DFT results

- 3R-molybdenum(IV) sulfide [R3m, no. 160]: GFN1-xTB (tight binding) (remark: doubtful: it relaxed to a cell whose proportions differ from the given one's by over 8%) V/N 17.8 Å3/atom [experimental value: volume 17.68 Å³/atom (diffraction)]
- Ir3PtSn8 [Pm-3m]: PBEsol V/N 21.5 Å3/atom
- NiV [Pm-3m, no. 221]: vdW-DF2 (remark: doubtful: the cell is unstable against strain in DFT) elastic stiffness coefficient c11 122.2 GPa, elastic stiffness coefficient c12 170.8 GPa, elastic stiffness coefficient c44 61.93 GPa
- Si2Sb2Te5Se [P1, no. 1]: optPBE-vdW formation energy -0.15 eV per atom